First-principles data

orthorhombic AuRbO₂ in Cmcm, (001) biaxial strain, ε = +0.8%; PBEsol; lattice parameter a: 4.764 angstrom; cell parameter along the b axis: 12.19 angstrom; unit-cell edge length c: 6.017 angstrom; calculated density: 5.976 g/cm^3; average nearest-neighbour interatomic distance: 2.207 angstrom; d_min(Rb–first shell): 2.806 angstrom; vs experiment: AuRbO2 (Cmcm): a = 4.56, b = 12.3, c = 5.96 Å (diffraction, on the paper's own axes); unstrained AuRbO2 (KCuO2 type, Cmcm): density 6.2 g/cm³ (X-ray diffraction)
trigonal MgGe₂ZrO₅ in P3m1, (0001) biaxial strain, ε = +1.5%; r2SCAN+rVV10; lattice parameter a: 3.254 angstrom; calculated density: 4.119 g/cm^3; average nearest-neighbour interatomic distance: 2.035 angstrom; d_min(Ge–first shell): 2.057 angstrom; d_max from Ge to its first coordination shell: 2.061 angstrom; lattice strain perpendicular to the (0001) planes: -1.859 %
trigonal Ge₄SnC₃ in P3m1, (0001) biaxial strain, ε = +1%; PBE; lattice parameter a: 3.549 angstrom; unit-cell edge length c: 12.08 angstrom; calculated density: 5.612 g/cm^3; average nearest-neighbour interatomic distance: 2.005 angstrom; d_min(Sn–first shell): 2.197 angstrom; d_max from Sn to its first coordination shell: 2.197 angstrom
monoclinic ordered WS₁.₂₅Se₀.₇₅ in Cm; PBE+D3(BJ); lattice parameter a: 25.38 angstrom; cell parameter along the b axis: 3.200 angstrom; unit-cell edge length c: 5.540 angstrom; calculated density: 8.565 g/cm^3; average nearest-neighbour interatomic distance: 2.439 angstrom; lattice parameter β (conventional cell): 102.6 deg
InGaS2 in P-6m2, at 2 GPa; PBE+D3(BJ); lattice parameter a: 3.684 angstrom; unit-cell edge length c: 15.39 angstrom; calculated density: 4.563 g/cm^3; average nearest-neighbour interatomic distance: 2.424 angstrom; d_min(S–first shell): 2.362 angstrom; d_max from S to its first coordination shell: 2.485 angstrom
Li4Cd2HfGeS8 in Pm, at 0.5 GPa; r2SCAN; lattice parameter a: 6.427 angstrom; cell parameter along the b axis: 7.873 angstrom; unit-cell edge length c: 6.934 angstrom; calculated density: 3.598 g/cm^3; average nearest-neighbour interatomic distance: 2.359 angstrom; mean distance d_avg of the 4 nearest atoms from the Hf site: 2.385 angstrom
SnSi3O8 in C2; LDA; lattice parameter a: 6.980 angstrom; cell parameter along the b axis: 6.922 angstrom; unit-cell edge length c: 7.045 angstrom; calculated density: 3.229 g/cm^3; average nearest-neighbour interatomic distance: 1.641 angstrom; lattice parameter β (conventional cell): 90.21 deg
orthorhombic Zr₂PbBaO₆ in Pmm2, under uniaxial strain of -1.2% in the [100] direction; PBE; lattice parameter a: 4.162 angstrom; cell parameter along the b axis: 8.435 angstrom; unit-cell edge length c: 4.278 angstrom; calculated density: 6.887 g/cm^3; average nearest-neighbour interatomic distance: 2.191 angstrom; d_min(O–first shell): 2.015 angstrom
rock salt lanthanum monoarsenide in Fm3̄m, at 2 GPa; PBEsol; lattice parameter a: 6.059 angstrom; calculated density: 6.385 g/cm^3; average nearest-neighbour interatomic distance: 3.030 angstrom; d_min(La–first shell): 3.030 angstrom; d_max from La to its first coordination shell: 3.030 angstrom; volumetric strain: -2.609 %; vs experiment: LaAs (NaCl type (B1), Fm-3m) at ambient pressure: a = 6.13 Å
monoclinic PtSnSe₄ in C2/m, (100) biaxial strain, ε = -1.2%; PBE+D3(BJ); lattice parameter a: 12.91 angstrom; cell parameter along the b axis: 3.765 angstrom; unit-cell edge length c: 6.499 angstrom; calculated density: 7.603 g/cm^3; average nearest-neighbour interatomic distance: 2.556 angstrom; d_min(Se–first shell): 2.521 angstrom
Ni6InAs in P4/mmm, -0.5% biaxial strain in the (001) plane; PBE; lattice parameter a: 3.653 angstrom; unit-cell edge length c: 7.348 angstrom; calculated density: 9.176 g/cm^3; average nearest-neighbour interatomic distance: 2.528 angstrom; d_min(In–first shell): 2.583 angstrom; d_max from In to its first coordination shell: 2.674 angstrom
monoclinic ordered W₀.₂₅Mo₀.₇₅O₃ in Pm, (001) biaxial strain, ε = +1.5%; rev-vdW-DF2; lattice parameter a: 3.927 angstrom; cell parameter along the b axis: 3.777 angstrom; unit-cell edge length c: 13.84 angstrom; calculated density: 5.367 g/cm^3; average nearest-neighbour interatomic distance: 1.782 angstrom; d_min(Mo–first shell): 1.681 angstrom
cubic RuHfSi in F4̄3m, at 16 GPa; PBE; lattice parameter a: 5.865 angstrom; calculated density: 10.13 g/cm^3; average nearest-neighbour interatomic distance: 2.540 angstrom; mean distance d_avg of the 8 nearest atoms from the Ru site: 2.540 angstrom
trigonal ordered Hf₀.₅Zr₀.₅S₂ in P3̄m1; PBE+D3(BJ); lattice parameter a: 3.616 angstrom; unit-cell edge length c: 11.47 angstrom; calculated density: 5.086 g/cm^3; average nearest-neighbour interatomic distance: 2.546 angstrom; d_min(S–first shell): 2.540 angstrom; d_max from S to its first coordination shell: 2.553 angstrom
monoclinic AgMo₃ in P2/m; r2SCAN; lattice parameter a: 2.657 angstrom; cell parameter along the b axis: 4.478 angstrom; unit-cell edge length c: 5.508 angstrom; calculated density: 10.27 g/cm^3; average nearest-neighbour interatomic distance: 2.657 angstrom; lattice parameter β (conventional cell): 102.4 deg
hexagonal PdPtSi in P6̄2m, (0001) biaxial strain, ε = -1%; PBE; lattice parameter a: 6.396 angstrom; unit-cell edge length c: 3.718 angstrom; calculated density: 12.46 g/cm^3; average nearest-neighbour interatomic distance: 2.442 angstrom; d_min(Pd–first shell): 2.526 angstrom; d_max from Pd to its first coordination shell: 2.904 angstrom
tetragonal Bi₂EuO₄Br in P4/mmm, (001) biaxial strain, ε = +1.2%; PBE; lattice parameter a: 3.997 angstrom; unit-cell edge length c: 9.331 angstrom; calculated density: 7.953 g/cm^3; average nearest-neighbour interatomic distance: 2.456 angstrom; d_min(Bi–first shell): 2.273 angstrom; d_max from Bi to its first coordination shell: 2.273 angstrom; vs experiment: unstrained Bi2EuO4Br (P4/mmm): a = 3.901, c = 9.179 Å (diffraction)
orthorhombic MoNbC₂ in Pmm2, (001) biaxial strain, ε = +1%; r2SCAN; lattice parameter a: 2.875 angstrom; cell parameter along the b axis: 3.014 angstrom; unit-cell edge length c: 5.128 angstrom; calculated density: 7.956 g/cm^3; average nearest-neighbour interatomic distance: 2.222 angstrom; d_min(C–first shell): 2.194 angstrom
Nb3WO8 in C2/m, -2.25% biaxial strain in the (001) plane; r2SCAN; lattice parameter a: 9.693 angstrom; cell parameter along the b axis: 5.535 angstrom; unit-cell edge length c: 5.075 angstrom; calculated density: 7.204 g/cm^3; average nearest-neighbour interatomic distance: 1.991 angstrom; d_min(O–first shell): 1.946 angstrom
monoclinic CdHg₂Te₃ in C2; PBE; lattice parameter a: 7.934 angstrom; cell parameter along the b axis: 4.869 angstrom; unit-cell edge length c: 10.52 angstrom; calculated density: 7.347 g/cm^3; average nearest-neighbour interatomic distance: 2.751 angstrom; lattice parameter β (conventional cell): 94.16 deg
orthorhombic Ni₅PtFeMn in Pmmm; PBEsol; lattice parameter a: 3.558 angstrom; cell parameter along the b axis: 5.057 angstrom; unit-cell edge length c: 5.075 angstrom; calculated density: 10.90 g/cm^3; average nearest-neighbour interatomic distance: 2.474 angstrom
rhombohedral ordered Ga₀.₅Al₀.₅P in R3m; PBE; lattice parameter a: 3.893 angstrom; unit-cell edge length c: 19.07 angstrom; calculated density: 3.157 g/cm^3; average nearest-neighbour interatomic distance: 2.382 angstrom
4H diamond (carbon), under uniaxial strain of -0.8% in the [0001] direction; PBEsol; lattice parameter a: 2.508 angstrom; unit-cell edge length c: 8.205 angstrom; calculated density: 3.570 g/cm^3; average nearest-neighbour interatomic distance: 1.531 angstrom; d_min(C–first shell): 1.526 angstrom; d_max from C to its first coordination shell: 1.551 angstrom; vs experiment: unstrained C (phase not stated): density 2.3 g/cm³ (less dense of two forms listed)
orthorhombic SnCoTm in Pnma; PBE; lattice parameter a: 7.146 angstrom; cell parameter along the b axis: 4.557 angstrom; unit-cell edge length c: 7.306 angstrom
hexagonal Rh₃MnB₂C₂ in P6̄m2, under uniaxial strain of +2.4% in the [0001] direction; LDA; lattice parameter a: 3.135 angstrom; unit-cell edge length c: 8.784 angstrom; calculated density: 9.094 g/cm^3; average nearest-neighbour interatomic distance: 1.967 angstrom; d_min(C–first shell): 1.554 angstrom; d_max from C to its first coordination shell: 1.554 angstrom
Mo4SSe7 in P3m1; r2SCAN+D3(BJ); lattice parameter a: 3.285 angstrom; unit-cell edge length c: 25.84 angstrom; calculated density: 6.662 g/cm^3; average nearest-neighbour interatomic distance: 2.506 angstrom
CaVAsO6 in Cm, +1% biaxial strain in the (001) plane; r2SCAN; lattice parameter a: 10.46 angstrom; cell parameter along the b axis: 3.746 angstrom; unit-cell edge length c: 6.843 angstrom; calculated density: 3.342 g/cm^3; average nearest-neighbour interatomic distance: 1.765 angstrom; d_min(O–first shell): 1.625 angstrom
monoclinic NiPtGeSi in P2₁/m; PBEsol; lattice parameter a: 5.308 angstrom; cell parameter along the b axis: 3.543 angstrom; unit-cell edge length c: 5.992 angstrom; calculated density: 10.45 g/cm^3; average nearest-neighbour interatomic distance: 2.361 angstrom; lattice parameter β (conventional cell): 90.12 deg
MoReTe4 in P-6m2, at 4 GPa; rVV10; lattice parameter a: 3.570 angstrom; unit-cell edge length c: 13.38 angstrom; calculated density: 8.907 g/cm^3; average nearest-neighbour interatomic distance: 2.730 angstrom; d_min(Mo–first shell): 2.748 angstrom; d_max from Mo to its first coordination shell: 2.748 angstrom
CuPt-ordered Ga₀.₅Al₀.₅As, at 1 GPa; r2SCAN; lattice parameter a: 3.994 angstrom; unit-cell edge length c: 19.56 angstrom; calculated density: 4.544 g/cm^3; average nearest-neighbour interatomic distance: 2.445 angstrom; d_min(Ga–first shell): 2.447 angstrom; d_max from Ga to its first coordination shell: 2.449 angstrom
rhombohedral Sb₁₆Te₃ in R3̄m, (0001) biaxial strain, ε = +1%; PBE+D3(BJ); lattice parameter a: 4.361 angstrom; unit-cell edge length c: 105.4 angstrom; calculated density: 6.687 g/cm^3; average nearest-neighbour interatomic distance: 2.972 angstrom; d_min(Te–first shell): 3.027 angstrom; d_max from Te to its first coordination shell: 3.158 angstrom; vs experiment: unstrained Sb16Te3 (R-3m): a = 4.282, c = 108.702 Å (powder, 90 K, diffraction)
phenacite-type trigermanium tetranitride, initial space group P63/m; PBE; lattice parameter a: 8.127 angstrom; unit-cell edge length c: 3.113 angstrom; calculated density: 5.108 g/cm^3; average nearest-neighbour interatomic distance: 1.853 angstrom; min. NN distance for Ge: 1.852 angstrom; vs experiment: a = 8.038, c = 3.074 Å (powder); Ge3N4 (hexagonal): density 5.25 g/cm³ (powder, 298 K)